compound & space group & system & lab value & functional & remark & result \\
\hline
VPd3 & Pm-3m & - & - & r2SCAN+SOC & - & electronic density of states near the Fermi level (within about 0.2 eV) 1.204 states/eV per atom; maximum spin magnetic moment on a single atom 1.641 μ_B; maximum magnitude of the site-projected orbital moment 0.024 μ_B \\
Al$_{2}$Ir & C2/m, No. 12 & keeping the Al$_{2}$Cu lattice & - & OFR2 & - & electronic density of states near the Fermi level (within about 0.2 eV) 0.373 states/eV per atom \\
VRh & Pm-3m & - & - & HSE06 & without LO-TO splitting & highest phonon wavenumber at q = 0 (without LO–TO splitting) 187 1/cm \\
Rb$_{4}$PdPtH$_{4}$ & Cmmm, No. 65 & - & - & PBEsol & without LO-TO splitting & highest phonon wavenumber at q = 0 (without LO–TO splitting) 1965 1/cm \\
RhAu$_{2}$Zn$_{3}$ & P4/mmm, No. 123 & keeping the RhNi$_{2}$Zn$_{3}$ lattice & - & PBEsol & - & c-axis resistivity–mean free path product 10.08 10⁻¹⁶ Ω m² \\
AgCaScF$_{6}$ & P3, No. 143 & - & - & vdW-DF2 & - & Voigt–Reuss–Hill shear modulus 34.99 GPa; polycrystalline Young's modulus (Hill) 93.07 GPa; C$_{11}$ 129.3 GPa; C$_{12}$ 62.52 GPa; C$_{13}$ 75.43 GPa \\
PtCoNi$_{2}$Ge$_{2}$ & P4mm, No. 99 & - & - & HSE06 & - & electronic density of states near the Fermi level (within about 0.4 eV) 0.474 states/eV per atom; alloy formation enthalpy from the P4mm parent compounds PtNi$_{3}$Ge$_{2}$ and PtCo$_{3}$Ge$_{2}$ 147.9 meV per atom \\
WPd$_{3}$Cu$_{2}$ & P4/mmm, No. 123 & - & - & MS-PBEl & - & electronic density of states near the Fermi level (within about 0.2 eV) 0.559 states/eV per atom \\
Heusler Ru$_{2}$MnGa & - & - & - & r²SCAN & not the ground state & magnetization M 0.55 μB/atom \\
AgGaGeSe$_{4}$ & I$\bar{4}$, No. 82 & - & Ag0.5Ga0.5Ge0.5Se2 (alloy, I-42d): band gap = 1.86 eV & SCAN+rVV10 & - & calculated band gap 1.47 eV \\
Pt$_{4}$Pd$_{3}$Si & I4/mmm, No. 139 & shear strain of +1.12% between the [110] and [001] directions & - & r²SCAN & - & frequency of the lowest Γ-point optical mode (negative values denote imaginary frequencies) 69.91 1/cm \\
SrCuSeF & P4/nmm, No. 129 & - & - & PET-OMAD-S (machine-learned potential) & without LO-TO splitting & highest phonon wavenumber at q = 0 (without LO–TO splitting) 296 1/cm \\